DFT (PBEsol) predicts that Cs4MnAs2Cl12 in R-3m has a bulk modulus of 17 GPa.
SevenNet-0 (machine-learned potential) predicts that Cd3Bi2 intermetallic in Pn-3m has an E_f of 0.11 eV/atom.
DFT (PBEsol) gives defect chalcopyrite Al2CdS4 ((110) biaxial strain, ε = +2.4%) an energy difference ΔE with respect to the unstrained lattice of 6.155 meV/atom and an avg. in-plane stress (+ = tension) of 1.939 GPa.
PET-MAD-S 1.6 (machine-learned potential) gives SnCsBr2I in Amm2 (ε_[001] = +2%, uniaxial) a mean atomic volume of 42.5 A^3/atom.
DFT (r2SCAN) gives CaF2-type CoSi2 ((001) biaxial strain, ε = +2.4%) a lowest optical-branch frequency at the BZ center (negative for an imaginary mode) of 307.1 cm⁻¹.
DFT (PBEsol) gives body-centered cubic Nb ((001) biaxial strain, ε = +0.75%) an electronic density of states near the Fermi level (within about 0.2 eV) of 1.484 states/eV per atom, an average v_F of 5.684 10⁵ m/s, an energy difference ΔE with respect to the unstrained lattice of 1.652 meV/atom and an avg. in-plane stress (+ = tension) of 1.811 GPa.
DFT-LDA predicts that the chromium arsenide Cr2As in P4/nmm (remark: doubtful: it includes the strain energy of another functional's geometry) has an E_f of -0.05 eV/atom.
rSCAN gives β-brass (ZnCu) an electronic density of states near the Fermi level (within about 0.2 eV) of 0.236 states/eV per atom and an average v_F of 14.09 10⁵ m/s.
non-SCC DFTB (tight binding) predicts that c-BN (ε_[110] = -1.2%, uniaxial) (remark: without LO-TO splitting) has a highest optical phonon frequency at Γ of 922 cm⁻¹. Experimentally, unstrained BN (zinc blende (cubic), F-43m) has a highest zone-centre phonon of 1056 cm⁻¹ (Raman scattering).
PBE+D3(BJ) gives the vanadium platinum selenide VPtSe4 in C2/m ((100) biaxial strain, ε = -1.6%) a lattice parameter a of 12.51 angstrom, a b of 3.498 angstrom, a cell parameter along the c axis of 6.198 angstrom, a theoretical density of 7.901 g/cc, an average nearest-neighbour interatomic distance of 2.500 angstrom and a min. V–1NN distance of 2.495 angstrom.
DFT (PBE) gives B2 AuTi an electronic density of states near the Fermi level (within about 0.2 eV) of 1.156 states/eV per atom, an average v_F of 2.744 10⁵ m/s, a spin polarization near the Fermi level of 24.49 % and a largest local spin magnetic moment μ_spin of 0.611 Bohr magnetons. In experiments on AuTi (orthorhombic Pmma), the ordered moment is 0.15 μB (for Ti, neutron diffraction).
MACE-MPA-0 (machine-learned potential) gives the potassium scandium ruthenium oxide KScRu2O6 in P4/mmm an elastic stiffness constant C44 of 2.19 GPa and a ν_VRH of 0.446.